Calculated properties

formula; symmetry; case; functional; remark; result; measured
La2ScTaO7; Cmmm; on the lattice of La2LuTaO7; hybrid DFT (HSE06); -; theoretical minimum direct band gap 4.268 eV; -
MgSn2CdS4; Cmmm; at 2 GPa; DFT (r2SCAN); -; "distance from tin to the furthest atom in its first coordination sphere 2.769 angstrom; volume strain εV -2.827 %"; -
CaIn₂Si₂; P4mm; +2% biaxial strain in the (001) plane, other dimensions held; DFT (PBEsol); -; theoretical energy band gap 0.00 eV; -
TaSi₅C₆; P3m1; -2.4% biaxial strain in the (11-20) plane; GFN1-xTB (tight binding); -; theoretical energy band gap 0.00 eV; -
KLiSe2; P63/mmc; -; DFT-LDA; -; direction-averaged hole mass mh (harmonic mean) 0.815 m0; -
Eu2SnO4; P42/ncm; -; PBE+U; -; theoretical k-mesh bandgap (can be wider than the actual bandgap, values under 0.1 eV given as 0) 0.27 eV; -
MnPb; P2₁3; -; DFT (PBEsol); -; average volume per atom 19.5 Å³/atom; -
GeSb₂Se₂Te₂; -; atomically thin sheet, +1.2% biaxial strain in its plane; DFT (PBE); doubtful; valence band maximum below the vacuum level 4.42 eV; -
Ba2SmCu3O7; Pmmm; -3% biaxial strain in the (001) plane; DFT (PBEsol); -; "distance from samarium to the furthest atom in its first coordination sphere 2.385 angstrom; strain along the (001) plane normal 2.783 %"; -
RhCo₄Al₇; Pmmm; -; SevenNet-l3i5 (machine-learned potential); -; ΔEf -0.43 eV per atom; -
Ge₂Ga₂Te₅; P3̄m1; +2% biaxial strain in the (0001) plane; r2SCAN+rVV10; -; "unit-cell edge length a 4.170 angstrom; c lattice constant 16.43 angstrom; mass density 6.192 g/cc; average nearest-neighbor distance 2.837 angstrom; d_min(Te–first shell) 2.741 angstrom; distance from tellurium to the furthest atom in its first coordination sphere 3.093 angstrom"; -
MnP-type NiSi; Pnma; +6.75% shear strain between [100] and [001]; DFT (PBE); -; theoretical energy band gap 0.00 eV; unstrained NiSi (Pnma): band gap 0 eV (a metal, no gap)
L12 PdCu₃; -; -; LDA+SOC; -; ΔEf -0.09 eV per atom; -
O1-nickel(IV) oxide; P3̄m1; -; DFT-LDA; -; ΔE relative to R3̄m -19.63 meV atom⁻¹; -
PbSc2ZrO6; P4/mmm; -; DFT (PBEsol); -; ΔEf -2.57 eV per atom; -
CoB; Pnma; +0.8% biaxial strain in the (001) plane; DFT-LDA; -; "distance from boron to the furthest atom in its first coordination sphere 2.125 angstrom; strain along the (001) plane normal -0.671 %"; -